Simulation summary

Within r2SCAN, orthorhombic Sc3Co3RuPd2In3 (Imm2) is found to have a B0 of 124 GPa.
Within r2SCAN, Ta2Mn2Fe2Si5 (Ibam) is found to have a B0 of 175 GPa.
Within r2SCAN, orthorhombic CaBiFeB2O7 (Cmm2) is found to have a B0 of 146 GPa.
trigonal Cs20P6TeCl14 (P-3) was studied in r2SCAN, where its B0 equals 12 GPa.
Within r2SCAN+U, LiFe4GaO8 (F-43m) is found to have a B0 of 161 GPa.
Within r2SCAN+U, monoclinic vanadium(IV) oxide (C2/c) is found to have a B0 of 102 GPa. When VO2 (monoclinic M1, P21/c) is measured, the bulk modulus is 213 GPa (300 K, high-pressure powder XRD).
tetragonal CoMnO4 (cobalt manganese oxide) (I41md) was studied in r2SCAN, where its B0 equals 262 GPa.
Ti4MnIn2Ga (Pmmm) was studied in r2SCAN, where its B0 equals 100 GPa.
Within r2SCAN, hexagonal ScInS2 (scandium indium sulfide) (P63/mmc) is found to have a B0 of 52 GPa.
Within r2SCAN, rhombohedral silver antimony disulfide (R-3m) is found to have a B0 of 71 GPa.
trigonal K2LiCrH6 (potassium lithium chromium hydride) (P-3m1) was studied in r2SCAN, where its B0 equals 17 GPa.
MgZn4VO6 (C2/m) was studied in r2SCAN+U, where its B0 equals 186 GPa.
orthorhombic CaSi2O5 (Pbam) was studied in r2SCAN, where its B0 equals 207 GPa. Experimentally, CaSi2O5 (C2/c) has a bulk modulus of 178.2 GPa (single crystal, single-crystal X-ray diffraction to 5.9 GPa).
orthorhombic intermetallic NbVCo (Imma) was studied in PBEsol, where its B0 equals 229 GPa.
Within r2SCAN, K3NaCd2Bi2O (Immm) is found to have a B0 of 24 GPa.
Within r2SCAN, MgZn2BeTe4 (I-4) is found to have a B0 of 48 GPa.
tetragonal HgAu2In4Te8 (mercury gold indium telluride) (P-42m) was studied in r2SCAN, where its B0 equals 22 GPa.
tetragonal intermetallic Fe4Rh3Ir9 (P4/mmm) was studied in r2SCAN, where its B0 equals 293 GPa.
Within PBEsol, Dy2MgS4 (Fd-3m) is found to have a B0 of 67 GPa.
TiCoH3 (Cmcm) was studied in r2SCAN, where its B0 equals 151 GPa.
cubic Ca2MoO4 (calcium molybdenum oxide) (Fd-3m) was studied in r2SCAN, where its B0 equals 129 GPa.
trigonal Y2Sb6Si2B9N9Te6 (P3) was studied in r2SCAN+D4, where its B0 equals 46 GPa.
WMo2Ni3Si3 (Pnma) was studied in r2SCAN, where its B0 equals 253 GPa.
tetragonal intermetallic Co8Sn (I4/mmm) was studied in PBEsol, where its B0 equals 206 GPa.